orthorhombic CoPd5 in Cmmm, under 2.5 GPa pressure | BLYP | magnetic moment per atom 0.60 μ_B/atom
tetragonal InSc2Zr in P4/mmm | PET-OMat-S (machine-learned potential) | minimum optical phonon frequency ω_min at the Γ point (imaginary modes negative) 105.8 cm-1
triclinic C22H18Cl2N2Pd in P-1 | SevenNet-l3i5+D3(BJ) (machine-learned potential) | minimum optical phonon frequency ω_min at the Γ point (imaginary modes negative) 50.68 cm-1
orthorhombic Co2NiPt6 in Fmmm | EAM (force field) | volume per atom 13.6 Å^3/atom
tetragonal Al2FeNi in P4/mmm | r2SCAN | volume per atom 11.6 Å^3/atom
tetragonal AsBiGa2 in I-42d | HSE06 | formation energy from the elements -0.22 eV atom⁻¹
rhombohedral Nb8TaZr3 in R3m, constrained to the Zr3TaCr8 lattice | HSE06 | calculated bandgap 0.00 eV
monoclinic Se8SnV2Zr in P2/m, under 1 GPa pressure | r2SCAN+D3(BJ) | magnetic moment per atom 0.18 μ_B/atom
cubic NiV3 in Pm-3n, -3% uniaxial deformation along [111] | PBEsol | volume per atom 12.1 Å^3/atom
Ge2SeTe, nanosheet, uniaxial ε = +1.5% along the shortest lattice translation | LDA | electron effective mass m* 0.09 m_e
monoclinic Al2Co3Nb4Ni3 in Pm | HSE06 | calculated bandgap 0.00 eV
tetragonal Al4Rh3Ru in P4/mmm | PBEsol | mean density of states in a window of roughly ±0.2 eV centred on EF 0.180 states/eV per atom
tetragonal CuNb2Ru6Ta3 in P4mm | PBEsol | volume per atom 15.1 Å^3/atom
orthorhombic MoPt4Ti in Pmmm | MACE-MPA-0 (machine-learned potential) | Voigt–Reuss–Hill shear modulus 107.0 GPa | Hill-averaged Young's modulus 280.0 GPa | polycrystalline Poisson's ratio ν (Hill average) 0.309 | longitudinal sound speed in the polycrystalline material 4.845 km s⁻¹ | transverse acoustic velocity vT in polycrystalline form 2.549 km s⁻¹ | Debye temperature ΘD from the average sound velocity 340.1 K
hexagonal Cu6InPt in P-6m2 | optB88-vdW | mean density of states in a window of roughly ±0.2 eV centred on EF 0.330 states/eV per atom
tetragonal CoCuTi in I4mm, under 5 GPa pressure | PBEsol+DMFT | largest long-lived d-shell local moment in the paramagnetic state 0.403 μ_B | max. instantaneous d moment 1.621 μ_B | quasiparticle mass enhancement factor m*/mb 1.516
CaLiSeF in P4/nmm | r2SCAN | volume per atom 17.0 Å^3/atom
triclinic C6H2B2Cl2O4 in P-1, under 2 GPa pressure | PET-MAD-S 1.6+D3(BJ) (machine-learned potential) | volume per atom 11.5 Å^3/atom; vs lab value: C6H2B2Cl2O4 (P-1) at ambient pressure: volume = 13.04 Å³/atom (100 K, diffraction)
Na9NTe3 in Pm-3m | PET-MAD-S 1.6 (machine-learned potential) | formation energy from the elements -0.75 eV atom⁻¹
monoclinic Cu2O4PdPt in P2/m, -3% uniaxial deformation along [001] | PBEsol (remark: doubtful) | strain-induced change in total energy 9.494 meV/atom
tetragonal AlGaIr2Mn2Ti2 in P-4m2, constrained to the Ti2Mn2Co2GaAl lattice | HSE06 | magnetic moment per atom 0.25 μ_B/atom
monoclinic BCuSSe in Cc, under 8 GPa pressure | PBEsol | orientationally averaged effective hole mass (harmonic average) 0.332 m_e
triclinic C5H9NO6S in P-1, +1.5% uniaxial deformation along [001] | HSE06+D3 | volume per atom 9.8 Å^3/atom; vs lab value: unstrained C5H9NO6S (P-1): volume = 10.08 Å³/atom (295 K, diffraction)
SiGe in I-4m2 | PET-OMat-S (machine-learned potential) | volume per atom 17.4 Å^3/atom
orthorhombic IrOs5 in Amm2 | r2SCAN (remark: doubtful: it includes the strain energy of another functional's geometry) | formation energy from the elements -0.01 eV atom⁻¹
tetragonal Mo4Ti3 in I4/mmm, ε_biax = +1.6% in the (001) plane | HSEsol | calculated bandgap 0.00 eV
cubic GeIr2Zn in Fm-3m | HSE12 | mean density of states in a window of roughly ±0.2 eV centred on EF 0.123 states/eV per atom
cubic strontium titanate | LAK | strong-absorption onset (α = 10 μm⁻¹) 3.213 eV | spectral reflectance at 589 nm 17.89 % | optical constant n at 589 nm 2.466 | absorption index k at 589 nm 0.000 | optical constant n at 193 nm 1.636 | absorption index k at 193 nm 0.769; vs lab value: refractive index = 2.38 (cubic perovskite, single crystal, n0)
orthorhombic AsCu3S3Se in Amm2 | PBEsol | calculated bandgap 0.00 eV
3R-MoS2 in R3m | v2-sregTM | electron effective mass m* 0.64 m_e; vs lab value: MoS2 (P63/mmc): electron mass = 0.85 m_e (approximate, electron-doped surface layer, density of order 1e13 cm-2, ARPES)
cubic CaO8SrY4 in F-43m, ε_biax = -2.4% in the (001) plane | r2SCAN | volume per atom 16.0 Å^3/atom
orthorhombic AsCu2K4Sb in Amm2 | PBEsol | volume per atom 29.3 Å^3/atom